Simulation summary

* Pt₂Al₃Si in Pn-3m, No. 224: r2SCAN bulk modulus 155 GPa
* Ba₂CuO₃ in Immm, No. 71: r2SCAN+U bulk modulus 91 GPa
* Mn2GeO4 in Pnma: r2SCAN+U bulk modulus 121 GPa [expt.: bulk modulus = 123 GPa (olivine, powder, 300 K, high-pressure synchrotron x-ray diffraction)]
* SrIrAs in I4₁md, No. 109: r2SCAN bulk modulus 98 GPa
* Sr₃Si₂O₇ in I4/mmm, No. 139: r2SCAN bulk modulus 167 GPa
* LiFe₂Pt₉ in P4/mmm, No. 123: r2SCAN bulk modulus 230 GPa
* KBaNbMoO6 in Fddd: r2SCAN bulk modulus 181 GPa
* Ti₆Fe₇Zn₅ in R-3m, No. 166: r2SCAN bulk modulus 133 GPa